First-principles data

r2SCAN predicts that InAlSb2 (space group Amm2) has a V/N of 27.1 A^3/atom. SevenNet-l3i5 (machine-learned potential) gives MgZrRuSn (space group F-43m, No. 216) a V/N of 19.2 A^3/atom. PET-MAD-S 1.6 (machine-learned potential) gives In2Ge2O7 (space group Fd-3m) (at 3 GPa) a V/N of 10.3 A^3/atom. In experiments on In2Ge2O7 (C2/m) at ambient pressure, the volume is 12.73 Å³/atom (300 K, diffraction). PBEsol predicts that ScInAl2N4 (space group P3m1, No. 156) (-1% biaxial strain in the (10-10) plane) has a V/N of 12.5 A^3/atom. r2SCAN gives AlB3N4 (space group P-4m2, No. 115) (-1.5% biaxial strain in the (110) plane) a V/N of 6.8 A^3/atom. PBEsol+D3(BJ) gives CsBa2PBr2 (space group P-6m2, No. 187) a V/N of 36.8 A^3/atom. PBEsol predicts that BaNi2GeAs (space group C2/m) (+2% uniaxial strain along [010]) has a V/N of 19.7 A^3/atom. PET-OMat-S (machine-learned potential) gives Pt2GeSi (space group Pmma) (+1.5% biaxial strain in the (001) plane) a V/N of 16.1 A^3/atom.